Simulation summary

Cl4Cs2CuNa (Fddd, orthorhombic) | PBE | ΔH_f: -1.52 eV/atom
titanous chloride (P-62c, hexagonal) | r²SCAN+rVV10 | ΔH_f: -1.95 eV/atom [expt.: TiCl3 (phase not stated): formation enthalpy = -1.87 eV/atom (298.15 K)]
iron(IV) fluoride (C2/c, monoclinic) | r²SCAN+U | ΔH_f: -2.07 eV/atom
CrMn (P4/mmm, tetragonal) | r2SCAN | ΔH_f: 0.01 eV/atom
Cl9Cs4I3Sb2 (P4/nmm, tetragonal) | HSEsol | ΔH_f: -1.35 eV/atom
Nd2Sb (I4/mmm) | PBE | ΔH_f: -0.85 eV/atom
KNaSe (Pnma, orthorhombic) | HSE06 | ΔH_f: -1.21 eV/atom
Pd2SnTh2 (Cmmm, orthorhombic) | r2SCAN | ΔH_f: -0.85 eV/atom
MgMn4GeAs2 (Aem2) | r2SCAN | ΔH_f: -0.36 eV/atom
FeNi6Y2 (R-3m, rhombohedral) | r2SCAN | ΔH_f: -0.29 eV/atom
AlB2Fe2 MAB phase | PBE | ΔH_f: -0.40 eV/atom
LaAuSn (F-43m) | r²SCAN+rVV10 | ΔH_f: -0.94 eV/atom
Lu2NbO5(OH) (Pc) | r2SCAN | ΔH_f: -3.15 eV/atom
ClCo2K2Sb2 (I4/mmm, tetragonal) | r2SCAN | ΔH_f: -0.67 eV/atom
P3PtU3 (R3m, rhombohedral) | r2SCAN | ΔH_f: -1.23 eV/atom
rubidium polyphosphate (Cmc2_1, orthorhombic) | HSE06 | ΔH_f: -2.35 eV/atom [expt.: RbPO3 (P21/c): formation enthalpy = -1237 kJ/mol, or -2.565 eV/atom (298.15 K, National Bureau of Standards evaluation of decomposition pressures)]